First-principles data

1T-chromium disulfide, -0.8% (0001) biaxial strain by rev-vdW-DF2 → DOS near E_F (about ±0.2 eV) 0.669 states/eV per atom, average band velocity magnitude at E_F 2.648 10⁵ m/s, near-E_F spin polarization 85.56 %, max. atomic spin moment m_s 2.277 μB, energy relative to the unstrained structure 1.102 meV/atom, average in-plane normal stress (+ tensile, − compressive) -1.221 GPa
TiZr2N3 (P-3m1) by DFT-PBE → DOS near E_F (about ±0.2 eV) 0.357 states/eV per atom
HfWCSi (No. 160) by DFT (LDA) → DOS near E_F (about ±0.2 eV) 0.311 states/eV per atom, average band velocity magnitude at E_F 3.543 10⁵ m/s
Ni3Fe (No. 139) by DFT-PBE → DOS near E_F (about ±0.2 eV) 0.966 states/eV per atom, near-E_F spin polarization -67.61 %, max. atomic spin moment m_s 2.743 μB; vs observed: Ni3Fe (Pm-3m): ordered moment 2.75 μB (for Fe, neutron diffraction)
TiMoSi2 (Pmm2), -0.75% biaxial strain in the (001) plane by DFT (r2SCAN) → DOS near E_F (about ±0.2 eV) 0.428 states/eV per atom, average band velocity magnitude at E_F 5.492 10⁵ m/s, energy relative to the unstrained structure 1.768 meV/atom, average in-plane normal stress (+ tensile, − compressive) -2.433 GPa
LaCuPb (P63/mmc) by LAK (remark: doubtful) → DOS near E_F (about ±0.2 eV) 0.200 states/eV per atom
Mo2Ag2Cu (I4mm), +2.25% shear strain between [100] and [001] by DFT-PBE → DOS near E_F (about ±0.2 eV) 0.772 states/eV per atom, energy relative to the unstrained structure 1.997 meV/atom, shear stress component 1.832 GPa
K2Sn2CS (No. 156) by DFT-PBE → DOS near E_F (about ±0.2 eV) 0.747 states/eV per atom
beta-elemental tin (No. 141) by PBE+D3 → DOS near E_F (about ±0.2 eV) 0.469 states/eV per atom, average band velocity magnitude at E_F 12.86 10⁵ m/s
rutile tantalum(IV) oxide (No. 136), at p = 6 GPa by DFT-PBEsol → DOS near E_F (about ±0.2 eV) 0.394 states/eV per atom
tungsten mononitride (WN) (No. 194), -4.5% (0001) biaxial strain by DFT (r2SCAN) → DOS near E_F (about ±0.2 eV) 0.347 states/eV per atom, energy relative to the unstrained structure 122.6 meV/atom, average in-plane normal stress (+ tensile, − compressive) -46.79 GPa
Zr3Ga2 (P4/mbm), -1.5% biaxial strain in the (001) plane by DFT-PBEsol → DOS near E_F (about ±0.2 eV) 1.133 states/eV per atom, average in-plane normal stress (+ tensile, − compressive) -3.188 GPa